Calculated properties

| Crystal | Space group | Theory | Calculated band gap [eV] | observed |
|---|---|---|---|---|
| ScUO₄ | R3̄m | HSE06 hybrid DFT | 2.57 | - |
| CsRb₂KS₄ | Pmm2 | HSE06 hybrid DFT | 2.75 | - |
| Ac₂Ti₃Si₂O₁₃ | Cm | HSE06 hybrid DFT | 4.69 | - |
| Cu₂WO₄ | Fmm2 | HSE06 hybrid DFT | 1.46 | Cu2WO4 (P1): band gap 1.97 eV (powder, diffuse reflectance) |